Sb4Se3 (R-3m)
functional: rev-vdW-DF2
mean atomic volume: 28.2 Å³ per atom

ZnGaSnSb3 (Imm2)
functional: PBEsol
mean atomic volume: 30.3 Å³ per atom

SrRhAg2F8 (I-4m2), at a pressure of 2 GPa
functional: PBEsol
mean atomic volume: 13.2 Å³ per atom

PbSnSeTe (Pmm2)
functional: PET-MAD-S 1.6 (machine-learned potential)
mean atomic volume: 31.6 Å³ per atom

copper aluminum telluride (Pmm2)
functional: PBEsol
mean atomic volume: 26.9 Å³ per atom

KNiGaF6 (P312)
functional: r²SCAN
mean atomic volume: 14.8 Å³ per atom

PbNbNO2 (P4/mmm)
functional: PBEsol
mean atomic volume: 13.2 Å³ per atom

Na2TcF6 (P-3m1)
functional: WC
mean atomic volume: 12.6 Å³ per atom

Co5PtCu (I4mm)
functional: EAM (force field)
mean atomic volume: 11.7 Å³ per atom

Cs3RbK2As2 (P3m1)
functional: HSE06
mean atomic volume: 44.1 Å³ per atom

PtCu6In (P-6m2)
functional: PBEsol
mean atomic volume: 12.9 Å³ per atom

half-Heusler ThRhSb
functional: r2SCAN+SOC
mean atomic volume: 25.1 Å³ per atom

Mn3HgS2Se2 (R3m)
functional: SevenNet-0 (machine-learned potential)
mean atomic volume: 25.5 Å³ per atom

isoferroplatinum (FePt3), [111] axis strained uniaxially by +0.8%
functional: MEAM (force field)
remark: not the ground state
mean atomic volume: 14.2 Å³ per atom
measured: unstrained FePt3 (Pm-3m): volume = 14.42 Å³/atom (diffraction)

TaPt6Ga (P4/mmm)
functional: PET-MAD-S 1.6 (machine-learned potential)
mean atomic volume: 15.4 Å³ per atom

Nb4WSe10 (R3m), -1.5% (0001) biaxial strain
functional: r2SCAN+rVV10
mean atomic volume: 21.3 Å³ per atom

La6GdSe8 (Fm-3m)
functional: r²SCAN
mean atomic volume: 29.9 Å³ per atom

Cr2TaMoC4 (Pmm2), ordered, space group Pmm2, 44% unlike pairs
functional: PET-OMat-S (machine-learned potential)
mean atomic volume: 9.6 Å³ per atom

Au2Sn3Pb (Pn-3m)
functional: PET-OMat-S (machine-learned potential)
mean atomic volume: 27.0 Å³ per atom

Ca2AlNbO6 (Fm-3m)
functional: HSE06
mean atomic volume: 11.2 Å³ per atom

Sr6Ca6SnSi5 (P-6), +1.5% biaxial strain in the (0001) plane
functional: r²SCAN
mean atomic volume: 31.9 Å³ per atom

HgGaSe2 (I4/mcm), at 4 GPa
functional: GAM
mean atomic volume: 25.0 Å³ per atom

Rb2TiWN4 (I-4), +2% biaxial strain in the (001) plane
functional: HISS+SOC
mean atomic volume: 18.7 Å³ per atom

La9Co2NiBi3 (P-3m1), [1-100] axis strained uniaxially by +1.2%
functional: PBEsol
mean atomic volume: 29.4 Å³ per atom

LaLuO3 (P2/c)
functional: PBEsol
mean atomic volume: 14.2 Å³ per atom

RbLaS2 (R-3m)
functional: sX-LDA
mean atomic volume: 29.4 Å³ per atom
measured: volume = 30.54 Å³/atom (293 K, diffraction)

BaSiO3 (R-3m), +1.5% biaxial strain in the (0001) plane
functional: r²SCAN
mean atomic volume: 12.2 Å³ per atom

scandium monophosphide (Pm-3m)
functional: PBEsol
mean atomic volume: 16.9 Å³ per atom
measured: ScP (Fm-3m): volume = 18.74 Å³/atom (diffraction)

MnCoGe (I4mm)
functional: SevenNet-l3i5 (machine-learned potential)
remark: doubtful: it relaxed to a cell whose proportions differ from the given one's by over 8%
mean atomic volume: 12.6 Å³ per atom

NiAg2CuIn2 (P3m1), -4.5% biaxial strain in the (0001) plane
functional: r²SCAN
mean atomic volume: 16.0 Å³ per atom

Pb3Si4C2Ge5 (R3m)
functional: PBEsol
mean atomic volume: 21.7 Å³ per atom

CoAuCuBi3 (P-3m1), at a pressure of 6 GPa
functional: PET-MAD-S 1.6 (machine-learned potential)
mean atomic volume: 20.4 Å³ per atom